DFT results

double perovskite WCdBa2O6 (Fm-3m), at 12 GPa
functional: PBEsol
lattice constant a: 8.131 angstrom
density: 8.241 g/cm^3
average nearest-neighbor distance ⟨dNN⟩: 2.120 angstrom
shortest W nearest-neighbour distance: 1.897 angstrom
distance from tungsten to the furthest atom in its first coordination sphere: 1.897 angstrom
change in cell volume: -7.131 %

PtCo2Fe5 (R3m)
functional: PBEsol
lattice constant a: 4.037 angstrom
cell length c: 19.89 angstrom
density: 10.50 g/cm^3
average nearest-neighbor distance ⟨dNN⟩: 2.400 angstrom
shortest Pt nearest-neighbour distance: 2.505 angstrom
distance from platinum to the furthest atom in its first coordination sphere: 2.870 angstrom

AlPt12Cr3 (P4/mmm)
functional: PBEsol
lattice constant a: 3.866 angstrom
cell length c: 15.46 angstrom
density: 18.14 g/cm^3
average nearest-neighbor distance ⟨dNN⟩: 2.725 angstrom

GaIn7As5Sb3 (R3m)
functional: r2SCAN
lattice constant a: 4.401 angstrom
cell length c: 86.38 angstrom
density: 5.546 g/cm^3
average nearest-neighbor distance ⟨dNN⟩: 2.645 angstrom

NbSn2 (Fddd), +0.8% biaxial strain in the (001) plane
functional: r2SCAN
lattice constant a: 5.735 angstrom
lattice constant b: 9.968 angstrom
cell length c: 19.10 angstrom
density: 8.037 g/cm^3
average nearest-neighbor distance ⟨dNN⟩: 2.903 angstrom
shortest Sn nearest-neighbour distance: 2.868 angstrom
lab value: NbSn2 (Fddd): a = 5.626, b = 9.874, c = 19.116 Å (diffraction, on the paper's own axes); unstrained NbSn2 (Fddd): density 8.08 g/cm³

1T-niobium ditelluride, -2.4% uniaxial strain along [11-20]
functional: r2SCAN+D3(BJ)
lattice constant a: 3.680 angstrom
cell length c: 6.915 angstrom
density: 7.235 g/cm^3
average nearest-neighbor distance ⟨dNN⟩: 2.786 angstrom
shortest Nb nearest-neighbour distance: 2.786 angstrom
distance from niobium to the furthest atom in its first coordination sphere: 2.800 angstrom
lab value: NbTe2 (P-3m1): a = 3.66 Å (nanostructure); unstrained NbTe2 (hexagonal): density 7.62 g/cm³

Nb3HfO6 (R-3)
functional: r2SCAN
lattice constant a: 8.138 angstrom
cell length c: 14.54 angstrom
density: 6.610 g/cm^3
average nearest-neighbor distance ⟨dNN⟩: 2.044 angstrom

CaO (calcium oxide) (Pm-3m), at 4 GPa
functional: HSE06
lattice constant a: 2.884 angstrom
density: 3.884 g/cm^3
average nearest-neighbor distance ⟨dNN⟩: 2.497 angstrom
shortest Ca nearest-neighbour distance: 2.497 angstrom
distance from calcium to the furthest atom in its first coordination sphere: 2.497 angstrom
change in cell volume: -3.130 %
lab value: CaO (halite, Fm-3m) at ambient pressure: density 3.35 g/cm³ (calculated from molar volume)

Fr2NaLiSe2 (P-4m2)
functional: HSE06
lattice constant a: 4.899 angstrom
cell length c: 8.227 angstrom
density: 5.332 g/cm^3
average nearest-neighbor distance ⟨dNN⟩: 3.143 angstrom
shortest Na nearest-neighbour distance: 2.854 angstrom
distance from sodium to the furthest atom in its first coordination sphere: 2.854 angstrom

CuNb6AsP (P-6), -1.2% biaxial strain in the (0001) plane
functional: r2SCAN
lattice constant a: 6.914 angstrom
cell length c: 3.545 angstrom
density: 8.223 g/cm^3
average nearest-neighbor distance ⟨dNN⟩: 2.562 angstrom
shortest Cu nearest-neighbour distance: 2.504 angstrom
distance from copper to the furthest atom in its first coordination sphere: 2.504 angstrom

CrFeNd2O6 (P4/mmm)
functional: PBEsol
lattice constant a: 3.764 angstrom
cell length c: 7.630 angstrom
density: 7.564 g/cm^3
average nearest-neighbor distance ⟨dNN⟩: 2.040 angstrom

Sc4Mn4PbSi3 (I4mm), no spin
functional: PBEsol
lattice constant a: 5.372 angstrom
cell length c: 13.48 angstrom
density: 5.899 g/cm^3
average nearest-neighbor distance ⟨dNN⟩: 2.471 angstrom